DFT results

Calculations on MgY2 in P4/mmm with DFT (r2SCAN) yield an e-ph resistivity at 300 K (I ∥ ab) of 106.5 micro-ohm cm, a c-axis electron-phonon resistivity at 300 K of 130.5 micro-ohm cm, an electron-phonon coupling strength λ of 0.668 and an electron mean free path (EMFP) at 300 K of 1.835 nm. With DFT (r2SCAN), we obtain for C4Si3Ti in P3m1 a theoretical energy gap of 1.20 eV. With SG4, we obtain for C2NbTi2 in R-3m an average volume per atom of 12.1 Å³/atom. With hybrid DFT (HSE06), we obtain for Se2Ta in P6_3/mmc an average volume per atom of 26.3 Å³/atom. Experimentally, Se2Ta (P63/mmc) has a volume of 21.58 Å³/atom (diffraction). With DFT-PBEsol, we obtain for K2SiGeH6 in Pm a compression modulus of 14 GPa. Calculations on MgLaAgSi2 in F222 with HISS+SOC yield an average volume per atom of 20.3 Å³/atom. With HSEsol, we obtain for CrF6Rb in R-3 (-1.2% biaxial strain in the (0001) plane) a max. atomic spin moment m_s of 0.886 Bohr magnetons, a strain energy of 0.465 meV atom⁻¹ and an average in-plane stress (tensile positive) of -0.429 GPa. Calculations on AgLaYZn in P4mm with TPSS (remark: doubtful: it includes the strain energy of another functional's geometry) yield a formation energy from the elements of -0.29 eV/atom. With DFT-PBEsol, we obtain for BaBi2Hf in R-3m (-2% biaxial strain in the (0001) plane) a frequency of the lowest Γ-point optical mode (negative values denote imaginary frequencies) of 73.57 cm⁻¹. With DFT (r2SCAN), we obtain for CdHg2MgS4 in P3m1 a frequency of the lowest Γ-point optical mode (negative values denote imaginary frequencies) of 21.03 cm⁻¹, a lattice thermal conductivity (κ_xx + κ_yy + κ_zz)/3 at 300 K of 2.161 W/m·K, an in-plane (⊥ c) lattice thermal conductivity at 300 K of 2.844 W/m·K, a c-axis κ_lat at 300 K of 0.795 W/m·K and a directionally averaged lattice thermal conductivity at 300 K without isotope scattering of 2.204 W/m·K. Calculations on HfSe5 in Cmcm with r2SCAN+D3(BJ) yield a formation energy from the elements of -0.75 eV/atom. Calculations on C4Ca3Fe4La in I4mm with DFT-PBEsol yield a DOS near E_F (about ±0.4 eV) of 0.771 states/eV per atom, an arithmetic mean of the Voigt and Reuss shear moduli of 41.90 GPa, an E_Hill of 102.7 GPa, a highest zone-center phonon frequency of the computed cell of 628.2 cm⁻¹, an alloy formation enthalpy from the P4/nmm parent compounds CaFeC and LaFeC of 10.40 meV atom⁻¹ and a Hill-averaged Poisson ratio of 0.226. With DFT (r2SCAN), we obtain for O5Ta2 in Pmmn (at 20 GPa) a theoretical energy gap of 2.78 eV. As measured, O5Ta2 (phase not stated) at ambient pressure has a band gap of 4.2 eV (300 K). Calculations on CuLa2Pd in P4/mmm with optB88-vdW yield a c13 of 50.13 GPa, a c33 of 83.73 GPa, a c44 of 13.76 GPa, a Hill-averaged Poisson ratio of 0.382, a speed of sound (longitudinal, polycrystalline) of 3.375 km s⁻¹ and a shear sound speed (polycrystalline) of 1.478 km s⁻¹. With evGW0@r2SCAN, we obtain for In2N4ScY in R-3m (at 15 GPa) a theoretical energy gap of 2.97 eV. With DFT-PBEsol, we obtain for Nb3Ru in Immm a DOS near E_F (about ±0.2 eV) of 0.609 states/eV per atom, an average electron speed at the Fermi level of 5.220 10⁵ m/s, a Drude plasma energy ħω_p averaged over directions of 6.022 eV and a (ρλ)_avg over directions of 9.233 10⁻¹⁶ Ω m².